Simulation summary

Within rigid-ion Morse (force field), Zr₃GeO₈ [No. 65] is found to have a volume of 11.9 Å³ per atom. In the lab, Zr3GeO8 (I-42m) shows a volume of 10.91 Å³/atom (diffraction).
CsTeSeO₆ [No. 74] was studied in r²SCAN, where its density of states within about 0.4 eV of the Fermi level equals 0.083 states/eV per atom.